According to PBE0, orthorhombic Fe₇C₃ in Pnma, No. 62 (remark: it relaxed far from the starting structure) has a lattice constant a of 4.753 Å, a lattice constant b of 6.669 Å and a lattice constant c of 12.544 Å. Experimentally, it has a = 4.537, b = 6.892, c = 11.913 Å (diffraction, on the paper's own axes).

At the LAK level, cubic Laves phase LaRu₂ shows a net moment of 0.7 μB per atom.

At the revPBE level, antifluorite Mg2Ge in Fm-3m shows an elastic constant C33 of 104 GPa, an elastic constant C44 of 40.1 GPa and an elastic constant C66 of 40.1 GPa. In the lab, it shows a C44 of 46.5 GPa.

At the optB86b-vdW level, γ′-Fe4N in Pm-3m shows a spin moment of Fe of 2.96 μB. As measured, it has an ordered moment of 2.01 μB (E2_1 cubic, for Fe, 3c site).

According to LDA, Mn₃Sn in P6₃/mmc, No. 194 has a bulk modulus of 190 GPa. Measurements on it find a bulk modulus of 64.5 GPa (hexagonal kagome, antiferromagnetic, single crystal, 300 K, resonant ultrasound spectroscopy).

At the B3LYP level, Li3BO3 in P21/c shows an electronic permittivity of 2.45.

According to OFR2, hexagonal Mn5Si3 in P63/mcm has a volume of 12 Å³ per atom. When it is measured, the volume is 12.38 Å³/atom (diffraction).

At the PBE level, Ti₂Ag in I4/mmm, No. 139 shows a volume of 17 Å³ per atom.

According to r²SCANh, Ti₂AlN MAX phase has a bulk modulus of 176 GPa. In the lab, Ti2AlN (P63/mmc) shows a bulk modulus of 176.3 GPa (ultrasonic pulse echo).

According to r²SCANh, spinel zinc thiochromite in Fd3̄m, No. 227 has a net moment of 0.9 μB per atom. Measurements on it find a saturation moment per atom of 0.8571 μB (single crystal, in a saturating field, 1.5 K, pulsed-field magnetisation).

At the r²SCANh level, akimotoite (magnesium metasilicate) in R3̄, No. 148 shows a calculated band gap of 8.2 eV. Experiment gives MgSiO3 (enstatite, Pbca) a band gap of 8.8 eV (300 K, normal-incidence specular reflectance).

At the rVV10 level, CsSc(SeO₃)₂ in Pnma, No. 62 shows a lattice constant a of 17.589 Å, a lattice constant b of 5.701 Å and a lattice constant c of 6.883 Å. Experimentally, CsSc(SeO3)2 (Pnma) has a = 17.48, b = 5.604, c = 6.992 Å (298 K, diffraction, on the paper's own axes).

At the PBEsol level, holmium orthocobaltite in Pnma, No. 62 shows a lattice constant a of 5.431 Å, a lattice constant b of 7.272 Å and a lattice constant c of 5.037 Å. When it is measured, a = 5.416, b = 7.375, c = 5.144 Å (diffraction, on the paper's own axes).

At the r²SCAN level, CdCl2-type NiI2 in R-3m shows an energy of formation of -0.4 eV per atom. In experiments on it, the formation enthalpy is -22.4 kcal/mol, or -0.324 eV/atom (298 K).

According to B3LYP, Hg₃Se₂Br₂ in C2/m, No. 12 (based on the r²SCAN-rVV10 crystal structure) (remark: it relaxed far from the starting structure) has a calculated band gap of 2.6 eV. In experiments on it, the band gap is 2.22 eV (direct).

At the r²SCAN+D4 level, HoRh in Pm3̄m, No. 221 shows an energy of formation of -1.0 eV per atom. When it is measured, the formation enthalpy is -174 kJ/mol (298 K, high temperature calorimetry).

At the HSEsol level, calcium zinc oxysulfide in P6₃mc, No. 186 shows a volume of 17 Å³ per atom.

According to LAK, zinc blende indium monoantimonide in F4̄3m, No. 216 has a lattice constant a of 6.712 Å. As measured, it has a = 6.479 Å (298 K).

According to PBE+D3, ZB indium monophosphide (remark: of the electrons alone, at long wavelengths) has a refractive index of 3.34 and a birefringence of 0.000. Experiment gives it a refractive index of 3.29 (at 1000 nm).

At the HSEsol level, thenardite (disodium sulfate) (remark: of the electrons alone, at long wavelengths) shows a refractive index of 1.47 and a birefringence of 0.0150. Experiment gives it a refractive index of 1.464 (at 589 nm, single value) and a size of the birefringence of 0.015 (thenardite, single crystal, at 589 nm).

According to PBE+D3, Reuss's bound, as under hydrostatic pressure, gray antimony (Sb) has a bulk modulus of 44 GPa. Experimentally, it has a bulk modulus of 39.7 GPa.

At the rVV10 level, tetragonal SrC2 in I4/mmm shows an energy of formation of -0.1 eV per atom. In experiments on SrC2 (I4/mmm), the formation enthalpy is -84 kJ/mol (tetragonal).

At the PBEsol level, trinickel boride in Pnma, No. 62 shows a volume of 9 Å³ per atom. When it is measured, the volume is 9.48 Å³/atom (293 K, diffraction).

At the PET-OMATPES (a learned potential that was trained on r²SCAN), at its own relaxed structure and not DFT's level, antimony sesquioxide in Fd3̄m, No. 227 shows an energy of formation of -1.4 eV per atom. As measured, it has a formation enthalpy of -1409.2 kJ/mol for Sb4O6 (cubic, 298 K).

At the HSEsol level, europium(III) tungstate in C2/c, No. 15 shows a calculated least direct gap of 3.45 eV.

At the r²SCANh level, lithium fluoride in Fm3̄m, No. 225 shows an energy of formation of -3.2 eV per atom. Measurements on it find a formation enthalpy of -144.7 kcal/mol (298 K).

According to vdW-DF-cx, B27 iron monoboride has a volume of 8 Å³ per atom. Experimentally, it has a volume of 8.23 Å³/atom (300 K, diffraction).

According to RPA, YSi2 in P6/mmm (on the r2SCAN structure) has a cohesive energy of 4.90 eV per atom.

At the B3LYP level, BiCu₃S₃ in P2₁2₁2₁, No. 19 shows a volume of 22 Å³ per atom. Experiment gives it a volume of 19.26 Å³/atom (diffraction).

At the G0W0 from PBE level, Cs₂Sb in Pnma, No. 62 (based on the r²SCAN-rVV10 crystal structure) shows a calculated least direct gap of 1.15 eV.

At the PBE+D3 level, hexagonal gallium monosulfide shows a lattice constant a of 3.590 Å and a lattice constant c of 15.446 Å. In the lab, it shows a = 3.59, c = 15.49 Å (hexagonal, layered).

At the revPBE+D3 level, cubic spinel zinc gallium oxide shows a volume of 11 Å³ per atom.